Calculated properties

| Formula | Space group | experiment | Theory | Remark | Magnetic moment per atom [Bohr magnetons per atom] |
|---|---|---|---|---|---|
| In3 Na2 Sc1 Te6 | I4/mcm | - | r2SCAN+rVV10 | - | 0.00 |
| B2 NiAl | Pm-3m | - | DFT-r2SCAN | - | 0.00 |
| Nb1 Po4 Ta1 Te2 | Amm2 | - | r2SCAN+rVV10 | - | 0.00 |
| P1 S1 Tb2 | R-3m | - | DFT-r2SCAN | 4f moments left out | 0.00 |
| Fe1 O6 Sr2 Ti1 | Fm-3m | - | DFT-r2SCAN | - | 0.00 |
| CaPb3Dy2Ta2O12 | Pc | - | DFT-r2SCAN | 4f moments left out | 0.00 |
| Si | Imma | - | DFT-r2SCAN | - | 0.00 |
| Ga3 Mg3 N5 | R3m | - | DFT-HSE06 | - | 0.00 |
| Be2 Mg1 O11 Ta6 | P-3m1 | - | DFT-r2SCAN | - | 0.00 |
| Th2BiTe | P4/mmm | - | r2SCAN+rVV10 | - | 0.00 |
| Ba3 O9 Tb4 | R32 | - | DFT-r2SCAN | 4f moments left out | 0.00 |
| N1 O5 Ta2 Y1 | Pc | - | HSEsol | - | 0.00 |
| Ba4 Nb4 O24 Pb4 Ti3 | Cm | - | DFT-HSE06 | - | 0.00 |
| Ba1 O6 Sc1 Sr1 Ta1 | F-43m | - | DFT-r2SCAN | - | 0.00 |
| α-cupric molybdate | - | - | r2SCAN+U | the magnetic order is undecided | 0.06 |
| olivine-type Mn2SiS4 | Pnma | - | DFT-r2SCAN | - | 0.00 |
| O8 Sn1 Zr3 | P2 | - | DFT-HSE06 | - | 0.00 |
| Cr3 Te5 | Pm-3m | - | SCAN | - | 1.52 |
| CuFeO2 | I-42d | CuFeO2 (delafossite, rhombohedral, R-3m): saturation moment per atom 1.25 μB (powder, in a saturating field, 8 K, pulsed-field magnetization) | r2SCAN+U | - | 0.00 |
| Cs1 Ga1 Ge28 P4 | F-43m | - | DFT-HSE06 | - | 0.00 |
| Hf1 La2 N2 O4 Ti1 | P2_1 | - | DFT-r2SCAN | - | 0.00 |
| tin sesquiselenide | P-3m1 | - | r2SCAN+rVV10 | - | 0.00 |
| Co1 Ga2 Ge1 Ni2 | Amm2 | - | DFT-PBEsol | - | 0.00 |
| Bi4 Sb4 Se1 Sn1 | I4 | - | r2SCAN+rVV10 | - | 0.00 |
| In1 O6 Rh2 Y1 | Pmc2_1 | - | revTPSS | - | 0.00 |
| ScZrP2 | P4/mmm | - | DFT-r2SCAN | - | 0.00 |
| copper indium ditelluride | I-42d | - | DFT-r2SCAN | - | 0.00 |
| Ge1 Ni2 Si1 Ti2 | P-4m2 | - | DFT-r2SCAN | - | 0.00 |
| Ba3 In1 Lu2 O9 Y1 | R3 | - | DFT-r2SCAN | - | 0.00 |
| actinium sesquioxide | Pnma | - | DFT-r2SCAN | - | 0.00 |
| Fe1 P6 Pd1 | C2/m | - | DFT-r2SCAN | - | 0.00 |
| ZnCr2N3 | Immm | - | DFT-r2SCAN | - | 0.00 |